{"compound": "trigonal Se", "space_group": "P3221", "method": "r²SCAN+D3(BJ)", "length of lattice vector c [Å]": 5.021, "mass density [g/cm³]": 4.854, "⟨dNN⟩ [Å]": 2.384, "shortest interatomic distance involving Se [Å]": 2.384, "experimental value": "a = 4.36, c = 4.95 Å (gray, 298 K), density = 4.82 g/cm³ (298 K)"}
{"compound": "TiAl2", "space_group": "No. 65", "system": "+2.4% uniaxial strain along [100]", "method": "MEAM (force field)", "volume [Å^3/atom]": 17, "experimental value": "unstrained TiAl2 (Cmmm): volume = 16.09 Å³/atom (diffraction)"}
{"compound": "W2MoN3", "space_group": "No. 156", "system": "-1% biaxial strain in the (0001) plane", "method": "GGA-PBE", "perpendicular strain ε⊥ along the (0001) normal [%]": 0.694}
{"compound": "CdHgSTe", "space_group": "P3m1", "system": "-1% biaxial strain in the (0001) plane", "method": "Stillinger-Weber (force field)", "volume [Å^3/atom]": 29}
{"compound": "In3GaN4", "space_group": "No. 156", "method": "GGA-PBEsol", "mass density [g/cm³]": 6.746, "⟨dNN⟩ [Å]": 2.072, "unit cell dimension a [Å]": 3.448, "length of lattice vector c [Å]": 11.24, "shortest interatomic distance involving Ga [Å]": 1.929}
{"compound": "LaIn3", "space_group": "Pm-3m", "method": "SCAN", "remark": "doubtful: it includes the strain energy of another functional's geometry", "E_form [eV atom⁻¹]": -0.6, "experimental value": "formation enthalpy = -209 kJ/mol (AuCu3 type, 298 K, calorimetry)"}
{"compound": "Bi2In2SeTe5", "system": "two-dimensional crystal", "method": "HSE", "remark": "doubtful", "electron affinity [eV]": 4.4}
{"compound": "MgAlGaO4", "space_group": "No. 74", "method": "LDA", "volume [Å^3/atom]": 10}
{"compound": "HfV3Se8", "space_group": "No. 1", "system": "on the lattice of HfZr3Se8", "method": "GGA-PBEsol", "total magnetic moment per atom [μB/atom]": 0.3}
{"compound": "Pb4Ge3Sn", "space_group": "Pmm2", "method": "GGA-PBEsol", "remark": "doubtful: it includes the strain energy of another functional's geometry", "E_form [eV atom⁻¹]": 0.2}
{"compound": "CaSrZr2O6", "space_group": "No. 123", "system": "at 10 GPa", "method": "GGA-PBEsol", "volumetric change [%]": -5.243}
{"compound": "Mo3WSe8", "space_group": "No. 25", "method": "LDA", "hole effective mass (harmonic mean over directions) [m_0]": 0.899}